Task: estimate the DFT (PBE) result for InNi3 [I4/mmm] (on the lattice of TaNi3).
Answer: average DOS within approximately ±0.2 eV of the Fermi level 1.093 states/eV per atom, Fermi-surface average of vF 2.641 10⁵ m/s and largest local spin magnetic moment μ_spin 0.000 μB

Task: estimate the LDA (VWN) result for intermetallic NbNiAl2 [Fm-3m, cubic] (P = 4.5 GPa).
Answer: average DOS within approximately ±0.2 eV of the Fermi level 0.969 states/eV per atom and Fermi-surface average of vF 2.880 10⁵ m/s

Task: estimate the DFT (PBE) result for a sheet of ScNbN2Br2.
Answer: calculated lowest direct bandgap 0.848 eV

Q: What does rev-vdW-DF2 give for MnFeBr6 (manganese iron bromide) [R3, rhombohedral] (ε_biax = +3.6% in the (0001) plane)?
A: The strain component in the direction normal to (0001) is -1.527 %.

Q: What does DFT (r2SCAN) give for wurtzite InP [P63mc, hexagonal]?
A: The calculated lowest direct bandgap is 1.109 eV.
Measurements on InP (P63mc) find a band gap of 1.42 eV (nanostructure, 300 K, photoluminescence).

Task: estimate the DFT (PBEsol) result for intermetallic CaIn2Al2 [Imm2, orthorhombic].
Answer: average DOS within approximately ±0.2 eV of the Fermi level 0.293 states/eV per atom

Q: What does DFT (PBEsol) give for BiFeO3 (bismuth iron oxide) [R3c, rhombohedral] (ε_biax = +1% in the (0001) plane) (remark: not the ground state)?
A: The strain component in the direction normal to (0001) is -0.991 %.

Q: What does PET-OMAD-S (machine-learned potential) give for Hg5SeTe4 [R3m, rhombohedral] (remark: without LO-TO splitting)?
A: The highest optical phonon frequency at Γ is 161 cm^-1.